Simulation summary

| crystal | space group | experimental value | functional | volume of the MLFF-optimized structure without DFT optimization [A^3/atom] | MLIP formation energy (MLIP-relaxed structure, no DFT relaxation) [eV atom⁻¹] | MLP-predicted formation energy with respect to competing phases for a structure relaxed by the MLP only, without DFT [meV/atom] |
|---|---|---|---|---|---|---|
| Sn17Ge2 | No. 1 | - | a learned potential, on a structure that the potential relaxed and DFT didn't | 32.25 | 0.133 | 133 |
| NaSi2 | No. 213 | - | a learned potential, on a structure that the potential relaxed and DFT didn't | 21.11 | 0.167 | 179 |
| Li5Pd4H4F5 | I4/mmm | - | a learned potential, on a structure that the potential relaxed and DFT didn't | 8.66 | -1.738 | 86 |
| Y6C17 | No. 147 | - | a learned potential, on a structure that the potential relaxed and DFT didn't | 11.66 | -0.246 | 75 |
| Zr6Sc2N7H | No. 225 | - | a learned potential, on a structure that the potential relaxed and DFT didn't | 11.68 | -1.784 | 33 |
| bismuth oxide (Bi2O3) | No. 220 | Bi2O3 (P-421c): volume 16.88 Å³/atom (diffraction); Bi2O3 (P21/c): formation enthalpy -577 kJ/mol (298 K) | a learned potential, on a structure that the potential relaxed and DFT didn't | 20.61 | -1.012 | 170 |
| Li4B3C | No. 187 | - | a learned potential, on a structure that the potential relaxed and DFT didn't | 9.98 | -0.172 | 114 |
| Zn4SbTe2I | No. 121 | - | a learned potential, on a structure that the potential relaxed and DFT didn't | 29.17 | -0.440 | 20 |
| In2Ca2Te3 | No. 166 | - | a learned potential, on a structure that the potential relaxed and DFT didn't | 31.62 | -1.154 | 52 |
| Bi4Ba4O | No. 123 | - | a learned potential, on a structure that the potential relaxed and DFT didn't | 33.40 | -1.213 | 188 |
| TiNb2Zn | F-43m | - | a learned potential, on a structure that the potential relaxed and DFT didn't | 16.71 | 0.024 | 123 |
| BiTa7O | No. 146 | - | a learned potential, on a structure that the potential relaxed and DFT didn't | 17.52 | -0.264 | 225 |
| GaMn3O6 | No. 206 | - | a learned potential, on a structure that the potential relaxed and DFT didn't | 10.23 | -2.104 | -2 |
| BaAlSi5 | Pnma | - | a learned potential, on a structure that the potential relaxed and DFT didn't | 20.63 | -0.175 | 48 |
| Au2NaGe2 | No. 139 | - | a learned potential, on a structure that the potential relaxed and DFT didn't | 19.97 | -0.069 | 87 |
| HfAlSi | Cmcm | - | a learned potential, on a structure that the potential relaxed and DFT didn't | 16.91 | -0.504 | 73 |
| ZnTaS3 | Pnma | - | a learned potential, on a structure that the potential relaxed and DFT didn't | 20.41 | -0.968 | 157 |
| BeCrVLaB5 | No. 8 | - | a learned potential, on a structure that the potential relaxed and DFT didn't | 10.12 | -0.478 | 86 |
| CsNiO2 | I-42d | - | a learned potential, on a structure that the potential relaxed and DFT didn't | 17.18 | -1.191 | 136 |
| Nb17ReZn2In4 | P-4m2 | - | a learned potential, on a structure that the potential relaxed and DFT didn't | 17.80 | -0.026 | 91 |
| BeLaSb2 | No. 14 | - | a learned potential, on a structure that the potential relaxed and DFT didn't | 24.98 | -0.673 | 100 |
| KBiTiVO6 | Pma2 | - | a learned potential, on a structure that the potential relaxed and DFT didn't | 12.45 | -2.404 | 22 |
| Sr3GeN2 | No. 127 | - | a learned potential, on a structure that the potential relaxed and DFT didn't | 21.61 | -0.661 | 51 |
| Bi2CaO4 | No. 166 | - | a learned potential, on a structure that the potential relaxed and DFT didn't | 14.92 | -1.637 | 197 |